DFT results

compound  symmetry  measured  functional  result
Y2ZrRhPt2Zn3  Amm2  -  r2SCAN  states at the Fermi level per eV per atom of its element (Y 4d) 0.79; states at the Fermi level per eV per atom of its element (Zr 4d) 1.18; states at the Fermi level per eV per atom of its element (Rh 4d) 0.39; states at the Fermi level per eV per atom of its element (Pt 5d) 0.16; states at the Fermi level per eV per atom of its element (Zn 3d) 0.008
IrNb4S8  P63/mmc  -  HSE06  computed band gap with spin-orbit coupling 0.00 eV
BaOsF6  R-3  -  r2SCAN  magnetisation 0.20 T
Hf4O  Fdd2  -  r2SCAN  states at Fermi level with spin-orbit coupling 0.43 per eV per atom; cohesive energy with spin-orbit coupling 6.56 eV/atom
Ba6W2ON6  R-3  -  r2SCAN  formation energy -1.20 eV per atom
CaPtP  P213  -  r2SCAN  interband ε2 (3 eV) 12; interband ε2 (5 eV) 4.8
ScZr2InB  P4/mmm  -  r2SCAN  states at the Fermi level per eV per atom of its element (Sc 3d) 0.56; states at the Fermi level per eV per atom of its element (Zr 4d) 0.79; states at the Fermi level per eV per atom of its element (In 5s) 0.002; states at the Fermi level per eV per atom of its element (In 5p) 0.027; states at the Fermi level per eV per atom of its element (B 2p) 0.17
LiAg2ZnCl6  P1  -  r2SCAN  volume 22.8 Å³ per atom
C4H3N5  P21/c  volume = 10.75 Å³/atom (295 K, diffraction)  r2SCAN+rVV10  volume 10.0 Å³ per atom
Cs2Pt(CN)4Br2  C2/c  -  r2SCAN  mean Bader basin volume (Cs) 40.0 Å³; mean Bader basin volume (Pt) 14.9 Å³; mean Bader basin volume (C) 11.0 Å³; mean Bader basin volume (N) 23.8 Å³; mean Bader basin volume (Br) 38.9 Å³
Ta2Cu  I4/mmm  -  r2SCAN  field gradient Vzz (Ta) -2.27 ×10²¹ V/m²; field gradient's asymmetry (Ta) 0.00; quadrupole coupling size (Ta) 174 MHz; highest NQR line (Ta) 37.3 MHz; field gradient Vzz (Cu) -4.64 ×10²¹ V/m²; field gradient's asymmetry (Cu) 0.00
Tl6MnTaS8  P-43m  -  r2SCAN+rVV10  volume 27.1 Å³ per atom